Task: estimate the PBE result for PtMnSi (F-43m) (remark: without LO-TO splitting).
Answer: maximum zone-center phonon frequency (no LO-TO splitting) 260 cm^-1

Q: What does PET-OMAD-S (machine-learned potential) give for Zr3Si3P8 (P-6) (remark: without LO-TO splitting)?
A: The maximum zone-center phonon frequency (no LO-TO splitting) is 465 cm^-1.

Q: What does PBE give for ordered AlP0.25As0.75 (R3m) (on the lattice of Ga4PAs3) (remark: without LO-TO splitting)?
A: The maximum zone-center phonon frequency (no LO-TO splitting) is 421 cm^-1.

Task: estimate the revPBE result for MoP (P-6m2) (-3% biaxial strain in the (10-10) plane) (remark: without LO-TO splitting).
Answer: maximum zone-center phonon frequency (no LO-TO splitting) 421 cm^-1
As measured, unstrained MoP (P-6m2) has a highest zone-centre phonon of 409 cm⁻¹ (single crystal, Raman at room temperature).

Task: estimate the MACE-MPA-0 (machine-learned potential) result for Ba2ZrPbO6 (P4/mmm) (remark: without LO-TO splitting).
Answer: maximum zone-center phonon frequency (no LO-TO splitting) 634 cm^-1

Q: What does PET-OMat-S (machine-learned potential) give for CoSi (Pm-3m) (on the lattice of RuSi) (remark: without LO-TO splitting)?
A: The maximum zone-center phonon frequency (no LO-TO splitting) is 149 cm^-1.
When unstrained CoSi (P213) is measured, the highest zone-centre phonon is 420 cm⁻¹ (single crystal, infrared reflectivity).

Q: What does PBE give for cubic perovskite CsCaCl3 (remark: without LO-TO splitting)?
A: The maximum zone-center phonon frequency (no LO-TO splitting) is 238 cm^-1.

Q: What does MACE-MPA-0+D3(BJ) (machine-learned potential) give for HfSeTe (P2/m) (-1.2% uniaxial strain along [100]) (remark: without LO-TO splitting)?
A: The maximum zone-center phonon frequency (no LO-TO splitting) is 190 cm^-1.

Task: estimate the PET-MAD-S 1.6 (machine-learned potential) result for D022 TaAl3 (I4/mmm) (remark: without LO-TO splitting).
Answer: maximum zone-center phonon frequency (no LO-TO splitting) 357 cm^-1

Task: estimate the PBE+D4 result for AuBr (P42/ncm) (remark: without LO-TO splitting).
Answer: maximum zone-center phonon frequency (no LO-TO splitting) 240 cm^-1

Q: What does PBE give for zinc-blende AlAs (F-43m) (remark: without LO-TO splitting)?
A: The maximum zone-center phonon frequency (no LO-TO splitting) is 345 cm^-1.
In the lab, it shows a highest zone-centre phonon of 363 cm⁻¹ (zinc blende, Raman).

Task: estimate the PBEsol result for Ti4NbN5 (R-3m) (remark: without LO-TO splitting).
Answer: maximum zone-center phonon frequency (no LO-TO splitting) 607 cm^-1

Q: What does PBEsol give for Li2TiO3 (Immm) (remark: without LO-TO splitting)?
A: The maximum zone-center phonon frequency (no LO-TO splitting) is 616 cm^-1.

Q: What does PET-MAD-S 1.6 (machine-learned potential) give for ZnSiPSb (R3m) (remark: without LO-TO splitting)?
A: The maximum zone-center phonon frequency (no LO-TO splitting) is 330 cm^-1.

Q: What does PET-OMat-S (machine-learned potential) give for ThRh2 (P6_3/mmc) (at 1.5 GPa) (remark: without LO-TO splitting)?
A: The maximum zone-center phonon frequency (no LO-TO splitting) is 148 cm^-1.

Task: estimate the rigid-ion Morse (force field) result for ordered Ge0.25Si0.75O2 (Pmmm) (+0.75% shear strain between [001] and [100]) (remark: without LO-TO splitting).
Answer: maximum zone-center phonon frequency (no LO-TO splitting) 1023 cm^-1

Q: What does SevenNet-l3i5 (machine-learned potential) give for Sn2HfZrO6 (P4/mmm) (remark: without LO-TO splitting)?
A: The maximum zone-center phonon frequency (no LO-TO splitting) is 744 cm^-1.

Q: What does PET-OMat-S (machine-learned potential) give for Cu2AgIn (F-43m) (remark: without LO-TO splitting)?
A: The maximum zone-center phonon frequency (no LO-TO splitting) is 164 cm^-1.

Q: What does r2SCAN+rVV10 give for half-Heusler TiCoAs (at 5 GPa) (remark: without LO-TO splitting)?
A: The maximum zone-center phonon frequency (no LO-TO splitting) is 310 cm^-1.

Q: What does PBE give for GaAl2N3 (P3m1) (remark: without LO-TO splitting)?
A: The maximum zone-center phonon frequency (no LO-TO splitting) is 758 cm^-1.

Task: estimate the PET-OMAD-S (machine-learned potential) result for TiSiC2 (R3m) (remark: without LO-TO splitting).
Answer: maximum zone-center phonon frequency (no LO-TO splitting) 745 cm^-1

Q: What does PET-OMAD-S (machine-learned potential) give for hcp Ag (P6_3/mmc) (+1% uniaxial strain along [0001]) (remark: without LO-TO splitting)?
A: The maximum zone-center phonon frequency (no LO-TO splitting) is 168 cm^-1.

Q: What does LDA give for rhombohedral Bi2Se3 (+1% biaxial strain in the (0001) plane) (remark: without LO-TO splitting)?
A: The maximum zone-center phonon frequency (no LO-TO splitting) is 177 cm^-1.
As measured, unstrained Bi2Se3 (R-3m) has a highest zone-centre phonon of 174.5 cm⁻¹ (single crystal, Raman scattering).

Q: What does PBEsol give for AlBO3 (R-3c) (on the lattice of ScBO3) (remark: without LO-TO splitting)?
A: The maximum zone-center phonon frequency (no LO-TO splitting) is 1089 cm^-1.

Q: What does PBE+D3 give for zinc-blende CdTe (F-43m) (remark: without LO-TO splitting)?
A: The maximum zone-center phonon frequency (no LO-TO splitting) is 145 cm^-1.
When it is measured, the highest zone-centre phonon is 141 cm⁻¹ (Raman scattering).

Task: estimate the PBE result for Sc2InAlN4 (Cm) (at 2.5 GPa) (remark: without LO-TO splitting).
Answer: maximum zone-center phonon frequency (no LO-TO splitting) 640 cm^-1

Task: estimate the PET-OMat-S (machine-learned potential) result for InBN2 (P3m1) (remark: without LO-TO splitting).
Answer: maximum zone-center phonon frequency (no LO-TO splitting) 1128 cm^-1

Task: estimate the MACE-MPA-0+D3(BJ) (machine-learned potential) result for ZnY6SiN8 (Pm) (remark: without LO-TO splitting).
Answer: maximum zone-center phonon frequency (no LO-TO splitting) 777 cm^-1

Q: What does PBEsol give for Na4Mg2SeS3 (Fmm2) (+3% uniaxial strain along [010]) (remark: without LO-TO splitting)?
A: The maximum zone-center phonon frequency (no LO-TO splitting) is 324 cm^-1.

Q: What does GFN1-xTB (tight binding) give for zinc-blende SiGe (F-43m) (-1.5% biaxial strain in the (001) plane) (remark: without LO-TO splitting)?
A: The maximum zone-center phonon frequency (no LO-TO splitting) is 343 cm^-1.
Experiment gives Si0.5Ge0.5 (diamond-type random alloy, Fd-3m) a highest zone-centre phonon of 490 cm⁻¹ (film, 300 K, Raman scattering).

Q: What does PBEsol give for HfO2 (Pca21) (+1.6% uniaxial strain along [010], other dimensions held) (remark: without LO-TO splitting)?
A: The maximum zone-center phonon frequency (no LO-TO splitting) is 717 cm^-1.
When unstrained HfO2 (P21/c) is measured, the highest zone-centre phonon is 773 cm⁻¹ (Raman scattering).

Task: estimate the AM05 result for a nanosheet of MoTe2 (remark: without LO-TO splitting).
Answer: maximum zone-center phonon frequency (no LO-TO splitting) 292 cm^-1